TiGeSi₂N₄O₂ (P1, #1), uniaxial strain ε = +2% along [010]; PET-OMAD-S (machine-learned potential); V/N 13.6 Å³ per atom
ZrHfO4 (P4/mmm); GW (G₀W₀@PBE); calculated E_g 4.74 eV
ordered Sn₀.₅Ge₀.₂₅Si₀.₂₅O₂ (Pmmm, #47), uniaxial strain ε = +1.6% along [100]; mBJ; hole eff. mass (directional harmonic avg.) 2.198 mₑ
Sn₂O₃ (P2₁/c, #14), lattice parameters set to Pb₂O₃ values; LAK; hole eff. mass (directional harmonic avg.) 1.488 mₑ
ordered InSe₀.₅S₀.₅ (P3m1, #156), at 3 gigapascals; PBE+D3(BJ); a 3.880 Å; lattice constant c 15.69 Å; ρ 5.532 g/cc; mean distance to the closest neighbouring atom 2.567 Å; minimum distance from S to its nearest neighbors 2.519 Å; maximum distance from S to its first-shell neighbors 2.520 Å
WNbS₃Se (P3m1, #156), +2.4% (0001) biaxial strain, out-of-plane dimension fixed; GFN1-xTB (tight binding) (remark: doubtful: the average over energy may be far from the value at the Fermi level itself, and can even change the other way); density of electronic states g(E) within roughly 0.2 eV on either side of the Fermi level 0.806 states/eV per atom
hcp Cu, uniaxial strain ε = +3% along [112̄0]; LDA; density of electronic states g(E) within roughly 0.2 eV on either side of the Fermi level 0.315 states/eV per atom; average Fermi velocity 9.815 10⁵ m/s; E_strain 4.445 meV atom⁻¹; uniaxial stress (tension positive) 4.068 GPa
GaScGeSiO₇ (P1, #1), -3% (001) biaxial strain, out-of-plane dimension fixed; r²SCAN; mean distance to the closest neighbouring atom 1.718 Å; minimum distance from Ga to its nearest neighbors 1.861 Å; maximum distance from Ga to its first-shell neighbors 1.985 Å
WSTe (Cm, #8), uniaxial strain ε = -0.8% along [100]; PBE+D3(BJ); calculated minimum direct band gap 1.345 eV
ordered Zr₀.₂₅Hf₀.₇₅Si (Pmm2, #25); LDA; enthalpy of formation -0.57 eV atom⁻¹
Si2N2O (Cmc21), +1% biaxial strain in the (100) plane; GGA-PBEsol; V/N 12.2 Å³ per atom [measured: unstrained Si2N2O (Cmc21): volume = 11.81 Å³/atom (diffraction)]
rhombohedral SbI3 (R-3), +3% biaxial strain in the (0001) plane, other dimensions held; PBE+D3(BJ); calculated E_g 1.99 eV [measured: unstrained SbI3 (R-3): band gap = 2.2 eV]